First-principles data

According to revPBE, Ru6GaSn in P-6m2 has a magnetic moment per atom of 0.3 μ_B/atom.
At the AM05 level, Mn6AuInC2 in P4/mmm shows a magnetic moment per atom of 1.4 μ_B/atom.
At the HSE06 level, R-phase BiFeO3 shows a magnetic moment per atom of 0.0 μ_B/atom. Measurements on BiFeO3 (perovskite) find a saturation moment per atom of 0.01 μB (in a saturating field, 5 K, weak ferromagnetism of canted antiferromagnet, epitaxial film, SQUID magnetometry).
According to PBE, Ru2IrCo in P3m1 (+1% biaxial strain in the (0001) plane) has a magnetic moment per atom of 0.4 μ_B/atom.
At the PBE+U level, CsRb2Ni3F9 in R-3m shows a magnetic moment per atom of 0.1 μ_B/atom.
According to PBEsol, TaNb3Co8 in R3m (+1.6% uniaxial strain along [0001]) has a magnetic moment per atom of 0.2 μ_B/atom.
According to PBE, Cu2NiTi3S8 in R-3m has a magnetic moment per atom of 0.1 μ_B/atom.
At the PBEsol level, MnP-type FeP in Pnma (+2% biaxial strain in the (001) plane, other dimensions held) (remark: not the ground state) shows a magnetic moment per atom of 0.2 μ_B/atom.
At the PBE level, La11Co4Tl4In5 in Cmmm shows a magnetic moment per atom of 0.0 μ_B/atom.
At the r2SCAN level, W2MnO6 in P1 shows a magnetic moment per atom of 0.7 μ_B/atom.
According to PBE+D3(BJ), HfTiVTe6 in P3m1 has a magnetic moment per atom of 0.1 μ_B/atom.
At the PBE level, Fe2Co2N in P4/mmm (-2.4% biaxial strain in the (001) plane) shows a magnetic moment per atom of 1.5 μ_B/atom.
According to HSEsol, Na2MgMn3O8 in R-3m has a magnetic moment per atom of 0.6 μ_B/atom.
According to LDA, FeSe in P63/mmc (spins ferromagnetic) has a magnetic moment per atom of 0.8 μ_B/atom.
According to r²SCAN+rVV10, Hf2TiVO8 in Cm has a magnetic moment per atom of 0.1 μ_B/atom.
At the r2SCAN level, Pd2MnNiO4 in P2/m shows a magnetic moment per atom of 0.6 μ_B/atom.
According to PBEsol, Zr2Fe3Ga in P63/mmc has a magnetic moment per atom of 0.6 μ_B/atom.
According to WC, a sheet of Hf2VSe6 (-2.4% biaxial strain in its plane) has a magnetic moment per atom of 0.1 μ_B/atom.
At the PBE level, alpha-Fe shows a magnetic moment per atom of 2.1 μ_B/atom. When Fe (Im-3m) is measured, the saturation moment per atom is 2.22 μB (magnetization).
At the PBEsol level, Rb2MnS2 in Ibam (on the lattice of Rb2MnSe2) shows a magnetic moment per atom of 1.0 μ_B/atom.
At the PBEsol level, Fe2RuPd in P4/mmm (on the lattice of Fe2CoPd) shows a magnetic moment per atom of 1.3 μ_B/atom.
According to PBEsol, Cu2NiWO6 in R3 has a magnetic moment per atom of 0.4 μ_B/atom.
According to optB86b-vdW, CsCr2O6 in Fd-3m (on the lattice of CsMo2O6) has a magnetic moment per atom of 0.1 μ_B/atom.
At the PBE level, MnP2FeO6 in R3 (-1% biaxial strain in the (0001) plane) shows a magnetic moment per atom of 0.1 μ_B/atom.